DFT results

Al2SeS (P-3m1), sheet, 2 layers by HSE06@PBE -> electron affinity (EA) 3.89 eV
dicesium oxide (Cs$_2$O) (R$\bar{3}$m, No. 166), (11$\bar{2}$0)-oriented surface, thickness t = 10.7 Å by DFT-PBE -> electron affinity (EA) 1.56 eV [expt.: Cs2O (R-3m): electron affinity = 0.6 eV (n-type)]
TiGe$_2$O$_6$ (001) (C2, No. 5), thickness t = 17.3 Å by HSEsol -> electron affinity (EA) 4.23 eV
InBTeF4 (F-43m), (110) surface, 5.4 Å film by DFT-PBE (remark: doubtful: the cells may differ in a second way, such as a distortion that only some of them made, so their differences needn't come from the stated change) -> electron affinity (EA) 7.11 eV
GeSiO$_4$ (110) (I4$_1$md, No. 109), thickness t = 8.6 Å by DFT-PBEsol -> electron affinity (EA) 5.57 eV
ZnMgSSe (11$\bar{2}$0) (R3m, No. 160), thickness t = 6.0 Å by PBE+D3(BJ) -> electron affinity (EA) 3.11 eV
lanthanum copper oxysulfide (LaCuOS) (P4/nmm, No. 129), (100)-oriented surface, thickness t = 3.9 Å by DFT-PBEsol -> electron affinity (EA) 2.97 eV
ZnCdSe$_2$ (010) (Pmc2$_1$, No. 26), thickness t = 14.4 Å by HSE06@PBE -> electron affinity (EA) 4.09 eV
α-GeSe (Pnma), sheet, 1 layer by DFT (LDA) -> electron affinity (EA) 3.71 eV [expt.: GeSe (Pnma): electron affinity = 4.27 eV (ionisation energy less the band gap)]
AsP (R3m), (11-20) surface, 5.4 Å film by PBE+D3(BJ) -> electron affinity (EA) 4.57 eV
AlGaP$_2$ (11$\bar{2}$0) (P3m1, No. 156), thickness t = 5.7 Å by DFT-PBE -> electron affinity (EA) 4.64 eV
Ga$_2$In$_3$P$_5$ (100) (I$\bar{4}$m2, No. 119), thickness t = 8.2 Å by DFT (r2SCAN) -> electron affinity (EA) 3.91 eV
Hf$_2$In$_2$O$_7$ (010) (C2/m, No. 12), thickness t = 9.0 Å by HSE06@PBE -> electron affinity (EA) 3.92 eV
Mg$_2$CaSb$_2$ (0001) (P$\bar{3}$m1, No. 164), thickness t = 7.5 Å by DFT-PBEsol -> electron affinity (EA) 2.59 eV
SnSb$_2$S$_2$Te$_2$, neutral S antisite on the Te site (STe) (next to 3 Sb) in a sheet, in-plane strain ε$_{xx}$ = ε$_{yy}$ = -0.5%, 28 atoms per cell by DFT-PBEsol (remark: doubtful) -> electron affinity (EA) 4.35 eV
SnPb$_3$O$_4$ (Pm, No. 6), 2D sheet, thickness 1 layer by DFT (r2SCAN) (remark: doubtful) -> electron affinity (EA) 2.54 eV